Computed values

CdAl8 (I4/mmm) was studied in SG4, where its V/N equals 16.8 Å3/atom.
Ta3NbMo4 (P4/mmm) was studied in PBEsol, where its V/N equals 16.3 Å3/atom.
Within PBEsol, Pb6GeSi5 (P3m1) is found to have a V/N of 29.6 Å3/atom.
Nb3Si2 (P4/mbm) (pressurized to 10 GPa) was studied in r2SCAN, where its V/N equals 15.2 Å3/atom.
KAl2TaO6 (R-3) was studied in MACE-MPA-0 (machine-learned potential), where its V/N equals 12.5 Å3/atom.
CdI2-type silicon disulfide (pressurized to 8 GPa) was studied in MACE-MPA-0+D3(BJ) (machine-learned potential), where its V/N equals 15.7 Å3/atom. Measurements on SiS2 (I-42d) at ambient pressure find a volume of 21.34 Å³/atom (diffraction).
W3Ni4 (I4/mmm) was studied in PBEsol, where its V/N equals 12.7 Å3/atom.
Within r2SCAN+rVV10, CrP2Se6 (R3) (-3% biaxial strain in the (0001) plane) is found to have a V/N of 23.2 Å3/atom.